First-principles data

Formula	Symmetry	Method	Formation energy from the elements [eV per atom]	lab value
Ga2 Hg1 Se2	R-3m, #166	r2SCAN+D4	-0.51	-
cubic ferrous disulfide	-	r2SCAN+rVV10	-0.56	formation enthalpy -178.2 kJ/mol
Bi3 In1 S6	R3m, #160	r2SCAN+rVV10	-0.50	-
Al1 Sb1 Te1 Zn1	R3m, #160	r2SCAN+rVV10	-0.25	-
barium cerium oxide (BaCeO3)	Pnma, #62	HSE06	-3.20	formation enthalpy -1690 kJ/mol (298.15 K, solution calorimetry in HCl + KI)
Ge3Si	P-4m2	r²SCAN	0.01	-
C6ON4	P21/c	HSE06+D3	0.59	-
Ca2 Cu1 O8 P2	P-1, #2	r2SCAN+U+rVV10	-2.74	-
N2 Sc1 Ti1	R-3m, #166	GGA-PBEsol	-2.01	-
Ir1 S5 Y6	C2/m, #12	r²SCAN	-2.05	-
bismuth tellurium chloride (BiTeCl)	P6_3mc, #186	r2SCAN+rVV10	-0.72	formation enthalpy -165.2 kJ/mol (298 K, from decomposition vapour pressure data)
Ge2 Hg3 K2 S8	C2, #5	r2SCAN+rVV10	-0.66	-
O8 Sr6 Zr1	Fm-3m, #225	r²SCAN	-3.17	-
F1 K1 O4 S1 Zn1	C2/c, #15	r²SCAN	-1.95	-
Sb1 Tm3	P4_2/n, #86	GGA-PBEsol	-0.59	-
ordered Cd0.5Zn0.5Se0.5S0.5	R3m, #160	r²SCAN	-0.79	-
Cd2 In1 Li1 Te4	I-42m, #121	HSE06+D3	-0.59	-
mullite-type Bi2Ga4O9	-	r2SCANh	-1.85	-
Ni3As2	P-4m2	r²SCAN	-0.16	-
N4 Sc3 Ti1	Cmmm, #65	r²SCAN	-2.12	-
wolframite-type manganese(II) molybdate	P2/c, #13	HSE06	-2.00	MnMoO4 (C2/m): formation enthalpy -1190 kJ/mol (298 K, thermochemical tables)
Nb2 Pd8 Pt1	C2/m, #12	r²SCAN	-0.40	-
F6 Ni1 V1	R-3, #148	r2SCAN+U	-2.75	-
ZrTi3N4	Cmmm	r²SCAN	-1.90	-